Q: What does DFT-PBEsol give for Sr2AlTaO6 in P4/mmm (+1.5% biaxial strain in (110), no Poisson relaxation)?
A: The E_strained − E_unstrained is 6.399 meV per atom and the average in-plane stress (σ_xx + σ_yy)/2 (tensile > 0) is 5.873 GPa.

Q: What does DFT-PBE give for Cu2MgSiO4 in P-3m1 (at 9 GPa)?
A: The a-axis length is 2.870 angstrom, the unit-cell parameter c is 11.55 angstrom, the volumetric mass density is 4.907 g/cm³, the mean nearest-neighbor separation is 1.830 angstrom, the shortest Si–X distance (X in the first shell) is 1.877 angstrom and the first-shell Si bond distance (max.) is 1.877 angstrom.

Q: What does PET-OMAD-S (machine-learned potential) give for Mg2CdPI2Cl in P4/mmm (uniaxial strain ∥ [001]: +2%)?
A: The E_strained − E_unstrained is 2.519 meV per atom and the uniaxial tensile stress (negative in compression) is 1.474 GPa.

Task: estimate the DFT-PBEsol result for Ca5Zn2O7 in C2/m.
Answer: ΔH_f -2.53 eV per atom

Task: estimate the DFT-PBE result for CsCl-type AlRu.
Answer: average volume per atom 13.6 Å³ per atom
Measurements on it find a volume of 13.39 Å³/atom (diffraction).

Task: estimate the DFT-PBE result for NbAs in I41md (uniaxial strain ∥ [100]: +1.5%).
Answer: E_strained − E_unstrained 2.030 meV per atom and uniaxial tensile stress (negative in compression) 2.505 GPa

Task: estimate the SevenNet-0 (machine-learned potential) result for hexagonal MoP (uniaxial strain ∥ [0001]: -2.4%).
Answer: E_strained − E_unstrained 5.960 meV per atom and uniaxial tensile stress (negative in compression) -5.390 GPa

Q: What does PBE+SOC give for a sheet of MoReS2Se2 (+4.5% uniaxial strain in its plane, at right angles to a shortest lattice vector, other dimensions held) (remark: doubtful)?
A: The WF is 4.85 eV.

Task: estimate the WC result for ordered Hf0.75Zr0.25O2 in P-1 (remark: doubtful: it includes the strain energy of another functional's geometry).
Answer: ΔH_f -3.52 eV per atom

Task: estimate the GFN1-xTB (tight binding) result for Ge-II.
Answer: lowest zone-center optical phonon frequency (negative if imaginary) 69.68 cm⁻¹

Task: estimate the DFT-PBEsol result for Al5Sb4As in I-4.
Answer: shear sound speed (polycrystalline) 2.714 km s⁻¹ and elastic-constant Debye temperature T_D 296.9 K

Task: estimate the DFT-PBE result for marcasite-type RuAs2 in Pnnm.
Answer: Hill shear modulus 104.9 GPa and Young's modulus (Voigt–Reuss–Hill average) 254.6 GPa

Q: What does DFT (LDA) give for HfZrCN in R3m (-2.25% biaxial strain in the (0001) plane, other dimensions held)?
A: The density of states within about 0.2 eV of the Fermi energy is 0.234 states/eV per atom and the ⟨v_F⟩ is 8.593 10⁵ m/s.

Q: What does DFT (LDA) give for WO3 in Pm-3m?
A: The Poisson's ratio from the Hill-averaged bulk and shear moduli is 0.279, the polycrystalline longitudinal elastic wave velocity v_l is 7.856 km s⁻¹, the shear sound speed (polycrystalline) is 4.353 km s⁻¹ and the elastic-constant Debye temperature T_D is 606.8 K.
Experiment gives WO3 (phase not stated) a Debye temperature of 380 K (1 to 55 K, calorimetric, heat capacity).

Q: What does DFT-PBE give for Ru2Co2PtAl5 in P4mm (uniaxial strain ∥ [001]: -1.2%)?
A: The strain averaged over the two transverse directions is 0.371 %.

Task: estimate the DFT (LDA) result for ordered Ga0.5Al0.5As0.5Sb0.5 in P3m1 (uniaxial strain ∥ [1-100]: +3.6%, transverse dimensions constant).
Answer: E_strained − E_unstrained 10.53 meV per atom and uniaxial tensile stress (negative in compression) 3.661 GPa

Task: estimate the GFN1-xTB (tight binding) result for ordered Sn0.5Ge0.5 in Pmma.
Answer: elastic-constant Debye temperature T_D 212.3 K

Q: What does DFT-r2SCAN give for NaLaScNbO6 in C2/m?
A: The a-axis length is 7.931 angstrom, the lattice parameter b is 8.024 angstrom, the unit-cell parameter c is 8.026 angstrom, the volumetric mass density is 5.146 g/cm³, the mean nearest-neighbor separation is 2.088 angstrom and the conventional unit-cell parameter β is 90.11 °.

Task: estimate the PET-OMat-S (machine-learned potential) result for wurtzite Si0.5Ge0.5 in P63mc (+1% biaxial strain parallel to (0001)) (remark: without LO-TO splitting).
Answer: top zone-centre optical mode 390 cm⁻¹
As measured, Si0.5Ge0.5 (diamond-type random alloy, Fd-3m) has a highest zone-centre phonon of 490 cm⁻¹ (film, 300 K, Raman scattering).

Q: What does HSE06@PBE give for Cs2CdSeSO6 in R3m (at a pressure of 4.5 GPa)?
A: The computed minimum direct band gap is 5.292 eV.

Q: What does LDA (VWN) give for ordered InCl0.5I0.5 in Amm2?
A: The harmonic mean of the directional hole effective masses is 0.321 m₀.

Q: What does DFT-PBE give for RuCoNi2Al4 in R-3m (+1.6% biaxial strain parallel to (0001))?
A: The computed band gap is 0.00 eV.

Task: estimate the PBE+D4 result for Ga3Al3N5Sb in Cm (remark: doubtful).
Answer: density of states within about 0.4 eV of the Fermi energy 0.114 states/eV per atom

Q: What does DFT (LDA) give for ordered W0.5Mo0.5S1.5Se0.5 in P3m1 (+2% biaxial strain parallel to (0001))?
A: The computed minimum direct band gap is 0.820 eV.